Calculations on Co₈Nb₂TaTi in R3m, no. 160 (biaxially strained by +3% in the (0001) plane) with PBEsol yield a volume of 13 Å³/atom.

With SevenNet-l3i5+D3(BJ) (machine-learned potential), we obtain for ordered AgGa₀.₅Al₀.₅S₂ in Fmm2, no. 42 a volume of 21 Å³/atom.

Calculations on Sn₂Ni₃Sb₂ in C2/m, no. 12 (ε_biax = +2% in the (001) plane, all other strains zero) with PBE yield a mean distance to the nearest neighbour of 2.635 Å, a shortest distance from Sn to its first shell of neighbours of 2.683 Å and a longest distance from Sn to its first shell of neighbours of 3.032 Å.

Calculations on Sn₂In₂Ag in I4mm, no. 107 with SevenNet-0 (machine-learned potential) yield a formation energy of 0.0 eV/atom.

Calculations on ordered AlP₀.₂₅As₀.₅Sb₀.₂₅ in Pm, no. 6 (uniaxial strain ε = +1.6% along [001]) with GFN1-xTB (tight binding) yield an energy relative to the unstrained cell of 1.321 meV/atom and a uniaxial stress, positive in tension of 1.167 GPa.

Calculations on InGaAlSb3 in P3m1 with LDA yield a bulk modulus of 52 GPa.

With PBE+D3(BJ), we obtain for Rb2SeCl3I3 in R3m (at 2 GPa) (remark: doubtful) an electron effective mass of 0.31 m_e.

Calculations on InScLa₂O₆ in P2₁/c, no. 14 (+2.25% shear, axes [010] and [001]) with PBE0 yield a calculated band gap of 5.8 eV.

Calculations on TaV2CN2 in Amm2 (-2.4% biaxial strain in the (001) plane) with r2SCAN yield a volume of 9 Å³/atom.

Calculations on WMoS4 in P-6m2 (-1% uniaxial strain along [1-100]) with PBE+D3(BJ) yield a mean transverse strain of 0.179 %.

Calculations on In₂CS in P3m1, no. 156 with PBE yield a lowest optical phonon at the zone centre (negative if imaginary) of 66.25 cm⁻¹.

With PBEsol, we obtain for AlMo₂Zr₃N₆ in P3m1, no. 156 (uniaxial strain ε = +1.5% along [0001]) a density of states within about 0.4 eV of the Fermi level of 0.346 states/eV per atom, an energy relative to the unstrained cell of 4.236 meV/atom and a uniaxial stress, positive in tension of 8.512 GPa.

With PBE, we obtain for PbTaS₂ in P6₃/mmc, no. 194 (biaxially strained by -2.4% in the (0001) plane) a calculated band gap of 0.0 eV. In experiments on unstrained PbTaS2 (P63/mmc), the band gap is 0 eV (a metal, no gap).

With PBE+D3(BJ), we obtain for BiSbSTe₂ in R3m, no. 160 a lattice constant a of 4.194 Å, a lattice constant c of 29.14 Å, a density of 6.937 g/cm³ and a mean distance to the nearest neighbour of 2.964 Å.

With GW (G0W0 from PBE), we obtain for ordered In₀.₅Ga₀.₂₅Al₀.₂₅P in P4̄m2, no. 115 a calculated band gap of 2.0 eV. As measured, In0.5Ga0.25Al0.25P (alloy, F-43m) has a band gap of 2.25 eV (disordered alloy, at direct-indirect crossover composition).

With PBEsol, we obtain for ordered ScGa₀.₅Al₀.₅O₃ in Cm, no. 8 a volume of 11 Å³/atom.

With vdW-DF-C09, we obtain for ordered Mg₀.₅Cd₀.₅GeO₂ in R3m, no. 160 (remark: doubtful: it includes the strain energy of another functional's geometry) a formation energy of -1.5 eV/atom.

With PBEsol, we obtain for NiTiHf₂Si₈ in Pm, no. 6 (biaxially strained by +3% in the (001) plane) a volume of 15 Å³/atom.

With MACE-MPA-0 (machine-learned potential), we obtain for FeTlO₃ in R3̄c, no. 167 (biaxially strained by -2% in the (101̄0) plane) an energy relative to the unstrained cell of -1.201 meV/atom and a mean in-plane stress, positive in tension of -1.138 GPa.

Calculations on GaCu2InO4 in P2/m with PBE yield a bulk modulus of 132 GPa.

With PW91, we obtain for VSi5C6 in P-4m2 (at 2.5 GPa) a density of states within about 0.4 eV of the Fermi level of 0.198 states/eV per atom.

With LDA, we obtain for ZrSi₂C₂Sn in P3m1, no. 156 a density of states within about 0.2 eV of the Fermi level of 0.357 states/eV per atom.

With HSE06@PBE, we obtain for ordered In₀.₂₅Ga₀.₂₅Al₀.₅N in Pm, no. 6 (biaxially strained by +0.75% in the (010) plane) a calculated smallest direct gap of 2.754 eV.

With mBJ, we obtain for AlScO₃ in R3c, no. 161 a calculated band gap of 5.9 eV.

With PBEsol, we obtain for zinc-blende BP in F-43m a static dielectric constant of 9. When it is measured, the static permittivity is 11 (cubic, 298 K).

Calculations on BeMgO₂ in P3m1, no. 156 with HSE06@PBE yield a calculated smallest direct gap of 6.291 eV.

With r2SCAN, we obtain for GeSiO4 in Cmmm (+1.2% uniaxial strain along [100]) (remark: without LO-TO splitting) a highest zone-center phonon of 896 cm-1.

With LDA, we obtain for ScBN₂ in P6̄2m, no. 189 a density of states within about 0.4 eV of the Fermi level of 0.233 states/eV per atom.

With r2SCAN, we obtain for Sn₅Li₁₃ in P3̄m1, no. 164 a volume of 18 Å³/atom. Measurements on it find a volume of 18.20 Å³/atom (diffraction).

Calculations on PdW₂NbSi₅ in Cm, no. 8 (with the lattice vectors of NbW₂GeSi₅) with r2SCAN yield a density of states within about 0.2 eV of the Fermi level of 0.446 states/eV per atom.

Calculations on FeCo2NiB4 in Pm (-4.5% biaxial strain in the (100) plane) with MACE-MPA-0 (machine-learned potential) yield a volume of 7 Å³/atom.

With PBE+U, we obtain for Mn₂Tl₇RbO₆ in C2/m, no. 12 a volume of 22 Å³/atom.